Calculated properties

When fergusonite LuTaO4 (C2/c) is calculated with DFT (PBE), the cell volume per atom is 12.0 Å³ per atom. Measurements on LuTaO4 (P2/c) find a volume of 11.92 Å³/atom (diffraction).
When otavite (CdCO3) (R-3c) (-1.2% biaxial strain in the (10-10) plane) is calculated with PET-OMat-S (machine-learned potential), the cell volume per atom is 11.9 Å³ per atom. As measured, unstrained CdCO3 (R-3c) has a volume of 11.39 Å³/atom (diffraction).
When ordered GaP0.75As0.25 (Cm) (-3% strain applied along the [010] axis) is calculated with DFT (PBE), the cell volume per atom is 21.1 Å³ per atom.
We ran DFT (PBEsol) on Cs5Cl3Br2 (Cmmm) and found that its cell volume per atom is 35.6 Å³ per atom.